Computed values

| Crystal | Symmetry | System | Theory | Remark | Result | experimental value |
|---|---|---|---|---|---|---|
| hexagonal WSi2 | - | - | GGA-PBEsol | - | volume 13.3 Å³ per atom | WSi2 (I4/mmm): volume = 13.48 Å³/atom (diffraction) |
| MgZnO2 | R-3m | +0.8% uniaxial strain along [1-100] | GGA-PBEsol | - | volume 9.6 Å³ per atom | - |
| AgCuSn | F-43m | - | r²SCAN | - | density of states within about 0.2 eV of the Fermi level 0.346 states/eV per atom; mean Fermi velocity 12.05 10⁵ m/s; shear modulus (Hill average) 23.41 GPa; Young's modulus (Hill average) 64.49 GPa; elastic constant C11 116.7 GPa; elastic constant C12 73.21 GPa | - |
| wurtzite ZnS | P63mc | - | GW (G0W0@LDA) | - | calculated smallest direct gap 3.468 eV | band gap = 3.87 eV |
| trigonal TaNbGe | P3m1, No. 156 | - | GGA-PBEsol | - | density 10.80 g/cm³; mean distance to the nearest neighbour 2.621 Å; lattice constant a 3.305 Å; lattice constant c 5.629 Å; mean distance from the Ge site to its 6 nearest neighbours 2.623 Å | - |
| tetragonal ordered Zr0.5Hf0.5C | P4/mmm, No. 123 | - | GGA-PBEsol | - | density 9.777 g/cm³; mean distance to the nearest neighbour 2.319 Å; lattice constant a 3.280 Å; lattice constant c 4.639 Å; mean distance from the Hf site to its 6 nearest neighbours 2.319 Å | - |
| HfTaNb2C4 | P4/mmm | - | MACE-MPA-0 (machine-learned potential) | without LO-TO splitting | top optical phonon 602 cm⁻¹ | - |
| hexagonal AgBaAs | P-6m2, No. 187 | - | GGA-PBEsol | without LO-TO splitting | top optical phonon 173 cm⁻¹ | - |
| cubic Rb2PdF6 | Fm-3m, No. 225 | - | GGA-PBEsol | - | calculated band gap 2.24 eV | - |
| tetragonal TaMo2 | I4/mmm, No. 139 | - | GGA-PBE | - | volume 16.5 Å³ per atom | - |
| 3C-SiC | F-43m, No. 216 | (110) biaxial strain, ε = +4.5% | RPBE | - | calculated smallest direct gap 3.869 eV | unstrained SiC (cubic, F-43m): smallest direct gap = 6.0 eV (300 K) |
| TiRhCoAl | P4mm | - | MACE-MPA-0 (machine-learned potential) | - | energy of formation -0.76 eV per atom | - |